Q: What does r2SCAN give for hexagonal-diamond Ge [P63/mmc] (at 4.5 GPa)?
A: The mean atomic volume is 21.7 Å^3/atom.
As measured, Ge (Fd-3m) at ambient pressure has a volume of 22.63 Å³/atom (298 K, diffraction).

Q: What does SevenNet-0 (machine-learned potential) give for CoNi₃Al₄ [P4/mmm]?
A: The mean atomic volume is 11.9 Å^3/atom.

Q: What does SevenNet-0 (machine-learned potential) give for Ba₂TiSnO₆ [P4/mmm]?
A: The mean atomic volume is 13.9 Å^3/atom.

Task: estimate the r2SCAN result for Y₂HfGeO₇ [Cm].
Answer: mean atomic volume 12.4 Å^3/atom

Q: What does PET-OMat-S (machine-learned potential) give for ZrSiO4 [I41/amd] (+0.75% uniaxial strain along [001])?
A: The mean atomic volume is 11.2 Å^3/atom.
Experimentally, unstrained ZrSiO4 (I41/amd) has a volume of 10.94 Å³/atom (diffraction).

Q: What does PBEsol give for Sr2TiTaO6 [P4/mmm] (+1.5% biaxial strain in the (001) plane)?
A: The mean atomic volume is 12.8 Å^3/atom.

Q: What does PBE give for FeV₂NbO₈ [C2/m] (remark: not the ground state)?
A: The mean atomic volume is 10.6 Å^3/atom.

Task: estimate the PET-OMAD-S (machine-learned potential) result for indium monobismuthide (InBi) [Pmmn] (ε_biax = -2% in the (001) plane).
Answer: mean atomic volume 28.2 Å^3/atom
Experiment gives unstrained InBi (P4/nmm) a volume of 29.88 Å³/atom (diffraction).

Task: estimate the r2SCAN result for TiVO4 [P21/c] (-1.5% biaxial strain in the (001) plane).
Answer: mean atomic volume 9.9 Å^3/atom

Q: What does PBE give for SrNi2Ge2 [I4/mmm]?
A: The mean atomic volume is 18.3 Å^3/atom.

Task: estimate the PBEsol result for ZrVP [Pnma] (ε_biax = -1.5% in the (100) plane).
Answer: mean atomic volume 14.7 Å^3/atom
Experiment gives unstrained ZrVP (Pnma) a volume of 15.39 Å³/atom (diffraction).

Task: estimate the PBEsol result for Zr₅Sn₃Se [P6₃/mcm].
Answer: mean atomic volume 21.0 Å^3/atom

Task: estimate the PBE+U result for Sr₃VIr₂O₉ [P6₃/mmc].
Answer: mean atomic volume 12.8 Å^3/atom

Q: What does rigid-ion Morse (force field) give for Sr₂ZrTiO₆ [Amm2] (P = 2 GPa) (remark: doubtful)?
A: The mean atomic volume is 13.2 Å^3/atom.

Q: What does PET-OMAD-S (machine-learned potential) give for K₂TaAsO₆ [Fm-3m]?
A: The mean atomic volume is 11.5 Å^3/atom.

Q: What does PET-OMat-S (machine-learned potential) give for Cu₂Al₂SbPCl₂ [C2] (ε_biax = +0.8% in the (100) plane)?
A: The mean atomic volume is 26.0 Å^3/atom.

Q: What does SevenNet-l3i5 (machine-learned potential) give for ordered W₀.₇₅Mo₀.₂₅O₃ [I4mm] (ε_biax = +1.2% in the (001) plane)?
A: The mean atomic volume is 14.7 Å^3/atom.

Task: estimate the GFN1-xTB (tight binding) result for ordered Sn₀.₂₅Si₀.₇₅ [Fmm2].
Answer: mean atomic volume 25.4 Å^3/atom

Task: estimate the SevenNet-l3i5 (machine-learned potential) result for PbAl2ZrO6 [I-42m].
Answer: mean atomic volume 10.6 Å^3/atom

Task: estimate the PET-OMat-S (machine-learned potential) result for HfTiN2 [P4/mmm] (at 6 GPa).
Answer: mean atomic volume 10.5 Å^3/atom

Q: What does r2SCAN give for BaSnSO₆ [F-43m]?
A: The mean atomic volume is 12.1 Å^3/atom.

Q: What does SevenNet-0 (machine-learned potential) give for BaSrHf2O6 [P4/mmm] (+1% uniaxial strain along [010])?
A: The mean atomic volume is 14.6 Å^3/atom.

Task: estimate the GFN1-xTB (tight binding) result for ordered Ge₀.₂Si₀.₈C [Cm].
Answer: mean atomic volume 11.5 Å^3/atom

Q: What does PBEsol give for HfTi₃Nb₂N₆ [P3m1]?
A: The mean atomic volume is 10.1 Å^3/atom.